Computed values

When PtNiAl2 in Pmn21 is calculated with AM05, the calculated band gap E_g is 0.00 eV. We ran DFT (r2SCAN) on InBSeF4 in F-43m and found that its calculated band gap E_g is 0.00 eV. When a nanosheet of ZnO is calculated with hybrid DFT (HSE06), the calculated band gap E_g is 2.21 eV. When GeSi2N4 in Pm (ε_biax = -3.6% in the (100) plane) is calculated with HSE06@PBE, the calculated band gap E_g is 5.56 eV. When LaBiAl2O6 in I-42m (+3.6% equibiaxial strain in (001), other strain components zero) is calculated with DFT (r2SCAN), the calculated band gap E_g is 2.87 eV. We ran DFT-PBEsol on TiSO5 in Pnma and found that its calculated band gap E_g is 2.16 eV. We ran HSEsol on Y3AlN4 in P3m1 and found that its calculated band gap E_g is 2.61 eV. We ran GW (G0W0@PBEsol) on zinc-blende MgSe in F-43m and found that its calculated band gap E_g is 4.05 eV. In experiments on it, the band gap is 4.05 eV (zinc blende, 300 K). We ran r2SCAN+rVV10 on Ni2AuAlSb2 in R3m (-3.6% biaxial strain in the (0001) plane) and found that its calculated band gap E_g is 0.00 eV. When tetradymite-type Sb2SeTe2 in R-3m (+1.5% [11-20] uniaxial strain) is calculated with B3LYP (remark: doubtful: the gap is so narrow that the bands may be crossed or inverted), the calculated band gap E_g is 0.04 eV. In the lab, unstrained Sb2SeTe2 (R-3m) shows a band gap of 0.34 eV (296 K, optical transmission). We ran HSE06@PBE on Cd6S5Se in P3m1 and found that its calculated band gap E_g is 1.51 eV. When NiSi in Pm-3m (on the lattice of NiGa) is calculated with DFT-PBE, the calculated band gap E_g is 0.00 eV. Measurements on unstrained NiSi (Pnma) find a band gap of 0 eV (a metal, no gap). When cubic perovskite CaZrO3 is calculated with hybrid DFT (HSE06), the calculated band gap E_g is 4.90 eV. We ran GW (G0W0@PBE) on cassiterite (SnO2) and found that its calculated band gap E_g is 1.81 eV. As measured, it has a band gap of 3.6 eV (tetragonal). We ran DFT (LDA) on Ag2GaAlO4 in C2/m (cell parameters taken from Na2GaAlO4) and found that its calculated band gap E_g is 0.34 eV. We ran DFT (LDA) on Mg2SSe in P-4m2 (ε_biax = -2% in the (001) plane) and found that its calculated band gap E_g is 2.59 eV.